Calculated properties

Mn2HfSnO6 (space group R3) by HSE06 → computed E_g^dir 3.357 eV, highest spin magnetic moment among all atomic sites 4.559 μB
orthorhombic NaOH, -1.5% uniaxial strain along [100] by GW (G0W0 from PBE) → computed band gap E_g 5.6 eV
CdMgS2 (space group R3m, #160), +1% biaxial strain in the (0001) plane by AM05 → volume per atom 25 Å^3/atom
Ga4Al2P3N3 (space group Pm, #6) by PBEsol → volume per atom 15 Å^3/atom
ZrWS4 (space group P2/m, #10), at 1 GPa by rev-vdW-DF2 → computed band gap E_g 0.0 eV
GaInAl2N4 (space group P4/mmm, #123), at 8 GPa by PBE+D3 (remark: doubtful) → hole effective mass (harmonic mean over directions) 0.443 m_e
Ca2Mg4AsBi3 (space group Cm), -2.4% uniaxial strain along [001] by PBE → longest As–X distance (X = first-shell neighbor) 2.776 Å, mean lateral strain ε_lat 0.662 %
Cd2SeTe (space group P-4m2, #115) by r2SCAN → volume per atom 32 Å^3/atom
HfZrN2 (space group P4/mmm, #123), +3% biaxial strain in the (001) plane by PBE → electronic DOS in a window of about ±0.2 eV centered on the Fermi energy 0.329 states/eV per atom, Fermi-surface average of v_F 9.767 10⁵ m/s, ΔE vs. the undeformed cell 37.68 meV atom⁻¹, direction-averaged in-plane stress σ_ip (positive for tension) 15.42 GPa
CuAu-ordered Ga2PAs (space group P-4m2, #115) by PBE → computed band gap E_g 1.1 eV [lab value: GaP0.5As0.5 (alloy, F-43m): band gap = 2.05 eV]
rhombohedral BaTiO3 by PBE → electron effective mass 1.04 m_e [lab value: BaTiO3 (P4mm): electron mass = 6.5 m_e]
ScInN2 (space group R-3m, #166), +2% biaxial strain in the (10-10) plane by PBE → unit-cell parameter a 3.274 Å, c 16.08 Å, density ρ 6.171 g/cm³, mean nearest-neighbor separation 2.271 Å, d_min(Sc–first shell) 2.254 Å, longest Sc–X distance (X = first-shell neighbor) 2.305 Å
Nb3V3As2 (space group R32) by LDA → ΔH_f -0.4 eV atom⁻¹
HfCoNiSi2 (space group I-4m2, #119), +1.2% biaxial strain in the (110) plane by RPBE → electronic DOS in a window of about ±0.2 eV centered on the Fermi energy 0.596 states/eV per atom, spin polarization near the Fermi level 7.83 %, highest spin magnetic moment among all atomic sites 0.473 μB
VNiSi (space group P-62m, #189), on the lattice of VRuSi by PBE → net spin moment 0.3 μ_B/atom
SrPbTi2O6 (space group I4mm, #107), -1.5% uniaxial strain along [100] by PET-MAD-S 1.6+D3(BJ) (machine-learned potential) → volume per atom 12 Å^3/atom
Sb2S3, two-dimensional structure by PBEsol → computed E_g^dir 0.941 eV
LaGa2 (space group P6/mmm, #191) by PBEsol → volume per atom 23 Å^3/atom [lab value: volume = 23.72 Å³/atom (293 K, diffraction)]
Ni4ZnO5 (space group Immm) by PBE → highest spin magnetic moment among all atomic sites 1.557 μB
SnZnSeTe (space group Pm, #6) by PET-OMat-S (machine-learned potential) → incompressibility 17 GPa
Pb2HfTiO6 (space group Amm2, #38) by PBE+U → volume per atom 14 Å^3/atom
Cu3TaAs2I2 (space group Cmm2, #35), -0.75% biaxial strain in the (010) plane by PW91 → volume per atom 25 Å^3/atom
YSc7N8 (space group P2/m), -4.5% biaxial strain in the (001) plane by PBEsol → computed band gap E_g 0.0 eV
Pt2SSe3, two-dimensional structure, -1% biaxial strain in its plane by PBE (remark: doubtful) → electron affinity 4.2 eV